Computed values

a-Al2O3 with an OH site density of 7.2 sites/nm², isopropoxodimethylaluminium adsorbed on a full inhibitor layer of acetic acid (bound by AcOH + OH* → C2H3O2* + H2O; 5.4 per nm²), less one molecule per cell,, at a gas pressure of 10 Pa, in a 1.11 nm² simulation cell | transition-state theory on optB88-vdW//r²SCAN+rVV10 (remark: not checked against measurements; one patch of a glass that a learned potential made; the reference layer relaxed to a lower form; the slab has a lower form; with estimated vibrations) | log10 of the fractional coverage of physisorbed or chemisorbed intact molecules in equilibrium with the gas at 250 °C, not counting reactions -1.3
an O dangling bond (backed by one Si) near the interface of SiO2 on Si(111), 4.2 Å into the amorphous SiO2 from interface 1 | HSE06 (remark: one site in one model; one charge is only metastable; the defect moves or rebonds away from this site; this method missed its lab check) | Fermi energy relative to the Si VBM at which charge states +1 and -1 are equally stable 1.29 eV | E_CBM(Si) − ε(+1/-1) -0.16 eV | (+1/-1) charge transition level above the VBM of amorphous SiO2 4.84 eV | Ec − E(+1/-1), amorphous SiO2 2.64 eV
a free-standing (-111) film of 6 cation layers cut from monoclinic (P21/c) HfO2, bare, doped with 2 Lu for Hf and 1 O vacancy per 44 Å² cell, dopants in the middle layers | r²SCAN+rVV10 (remark: not checked against measurements) | solution energy (taking up bixbyite Lu2O3 and giving off monoclinic HfO2) 0.800 eV per Lu | size of the change in the vacuum-level discontinuity caused by doping 0.12 eV
the reaction SiH3CH3* → CH3* + SiH3* on Si-terminated tetragonal MoSi2(112) | rev-vdW-DF2 (remark: the surface itself rearranges) | transition-state C–Si bond length for the bond being broken 2.22 Å | transition-state imaginary-mode wavenumber with immobile slab atoms, sign dropped 236 1/cm | Q_ads^TS (Bader, net) -0.16 e | zero-point energy contribution to the forward activation barrier -0.04 eV
gaseous Ni(O2CH)⁻, triplet, anion of: (formato)nickel | ωB97X-D3(BJ) (remark: a ground state's spin is unsure) | Ni partial atomic charge (Hirshfeld) -0.40 e | Hirshfeld charge on the formato ligand -0.60 e | net Hirshfeld spin population at the Ni site 1.91 | Hirshfeld spin population on the formato ligand 0.09
the Si adatom on Si/Ti-terminated C49 TiSi2(001), ideal cut | r2SCAN (remark: not checked against measurements; this ideal face wouldn't be stable in equilibrium) | effective formation energy, measured from the perfectly stoichiometric bulk crystal at 300 °C -0.59 eV
O-decorated Σ9 (221)[1-10] symmetric tilt grain boundary in fcc Cu, interstitial solute, N/A = 1.3 nm⁻² | PBEsol + Landauer transport (remark: the same calculation in r2SCAN missed its lab check on pure metals' clean boundaries) | ΔγGB (specific resistance change from the clean GB) 0.12 fΩ m² | area-normalized resistance 0.366 fΩ m² | mean electron reflectance 29.4 % | Landauer conductance per unit cross-sectional area 0.8042 ×10¹⁵ S/m²
a-InGaZnO4 (low density, 5.53 g/cc), Ga atom (neighbours O at 1.89, 1.90, 1.92, 1.95 and 1.95 Å; nearest metal Zn at 2.72 Å), undefected host, quenched structure no. 7 | HSE06 ΔSCF on r²SCAN geometries (remark: not checked against measurements; a learned potential made the glass) | EB(Ga 2p) − ⟨EB(Ga 2p, defect-free film)⟩ -0.14 eV
alpha-Ti in P63/mmc, Ni on Ti's site | PBEsol (remark: this method missed its lab check) | Ω_rel -8.1 Å³ | slope of the defect formation energy versus biaxial strain in the (001) plane (tensile positive) 58 meV/% | slope of defect formation energy vs. axial tensile strain, uniaxial stress in the [100] direction 17 meV/%
the gas-phase reaction SiMe3(OMe) + H2O → SiMe2(OH)(OMe) + CH4 | CCSD(T)//PBE0-D3(BJ) (remark: not checked against measurements; the barrier from the reactants' complex may be much higher) | ΔH‡ (298 K), one step, relative to separated reactants 186.5 kJ mol⁻¹
NiAl in Pm-3m, (211) surface | optB88-vdW//rev-vdW-DF2 (remark: not checked against measurements) | workfunction 4.6 eV [measured: NiAl (CsCl structure (B2), Pm-3m): work function = 4.81 eV ((110) face, photoemission low-energy cutoff)]
the gas-phase reaction WCp2H2 + HF → WCpH2F + CpH | ωB97M-V//PBE0-D3(BJ) (remark: not checked against measurements) | reaction enthalpy at 298 K 120.8 kJ mol⁻¹ | Gibbs free energy change of the reaction at 298 K and 1 bar 104 kJ mol⁻¹ | Gibbs free energy change of the reaction at 500 K and 1 bar 92 kJ mol⁻¹ | Gibbs free energy change of the reaction at 700 K and 1 bar 80 kJ mol⁻¹
gas-phase reaction WO2HBr → WO2 + HBr | PBE0-D3(BJ) (remark: not checked against measurements; the saddle lies below the separated products) | enthalpy of activation at 298 K (one step) 318.6 kJ mol⁻¹ | ΔS^‡ for one step at 298 K, 1 bar 19 J/(mol K)
a-SiO2 with an OH site density of 4.1 sites/nm², reaction O-[C4H12NSi]* + Zr(NMe2)4 → O-Zr(NMe2)3* + [C4H12NSi]NMe2 (Zr(NMe2)4 = tetrakis(dimethylamido)zirconium) at a full inhibitor layer of bis(dimethylamino)dimethylsilane (bound by SiMe2(NMe2)2 + H* → SiC4H12N* + C2H7N; 2.1 per nm²), 1.45 nm² surface unit cell | HSE06-D3(BJ)//r²SCAN+rVV10 (remark: not checked against measurements; one patch of a glass that a learned potential made; the slab has a lower form) | energy of the adsorbed products relative to the separated reactants 0.34 eV | ΔE_rxn (separated reactants → separated products) -0.29 eV
hydroxylated monoclinic HfO2(001) (bridging OH density 7.6 nm⁻²), gain peak (mostly the symmetric C-H stretch of CH3 bonded to Si) in the infrared difference spectrum (after less before, reacting groups only, field normal to the surface, 20 cm-1 line width) of the step O-H* + SiMe3(NMe2) → O-SiMe3* + HNMe2, 1.1 nm² supercell | r²SCAN+rVV10 (remark: such values missed their lab check in r2SCAN+rVV10; the product may have lower forms) | harm. freq. 3009 1/cm
β-Pd3Mg in Pm-3m, no. 221, after r2SCAN structural relaxation | HSE06 + Boltzmann transport with a constant mean free path (remark: the same calculation in r2SCAN missed its lab check) | apparent carrier concentration from the magnitude of the mean Hall coefficient at 295 K 17.1 ×10²² cm⁻³ | Hall mobility μH at 295 K per nanometer of mean free path 0.394 cm²/(V s)